First-principles data

formula & space group & case & measured & functional & remark & result \\
\hline
Zr7W6O30 & P3 & on the lattice of Ti7W6O30 & - & HSE06 & - & theoretical band-gap energy 0.00 eV \\
Mg4NiPd2Ag & R-3m & - & - & WC & - & D(E) averaged from about 0.2 eV below to about 0.2 eV above EF 0.425 states/eV per atom \\
μ-Ta7Ni6 & - & - & - & EAM (force field) & - & arithmetic mean of the Voigt and Reuss shear moduli 40.76 GPa; Young's modulus (Voigt–Reuss–Hill average) 112.1 GPa; elastic modulus C11 233.2 GPa; elastic modulus C12 123.3 GPa; elastic modulus C13 96.77 GPa; elastic modulus C33 245.3 GPa \\
ScNi2 & Fd-3m & at 10 GPa & ScNi2 (Fd-3m) at ambient pressure: volume 13.72 Å³/atom (diffraction) & PET-MAD-S 1.6 (machine-learned potential) & - & average volume per atom 12.6 Å3/atom \\
Rb2ZnSnTe4 & I-42m & - & - & PBEsol & doubtful & orientationally averaged electronic relative permittivity εr,∞ 8.135; isotropically averaged refractive index n(λ → ∞) 2.852 \\
Ba2Fe2O5 & P4/mmm & spins 90° spiral & BaFeO2.5 (monoclinic vacancy-ordered perovskite, P21/c): ordered moment 3.8 μB (for Fe, 300 K, neutron powder diffraction) & HSE06 & - & highest spin moment of any atom 3.825 μ_B \\
Pd2NiIn & P4/mmm & - & - & WC & - & elastic modulus C11 213.8 GPa; elastic modulus C12 139.5 GPa; elastic modulus C13 154.5 GPa; elastic modulus C33 222.2 GPa; elastic modulus C44 88.75 GPa; Poisson's ratio (Voigt–Reuss–Hill average) 0.345 \\
La7YO12 & Pm & - & - & PBEsol & - & absorption edge at α = 10 μm⁻¹ 4.073 eV; optical reflectance for 589 nm light 16.96 %; refractive index at 589 nm 2.401; Im(ñ) at 589 nm 0.000; refractive index at 193 nm 2.418; Im(ñ) at 193 nm 1.208 \\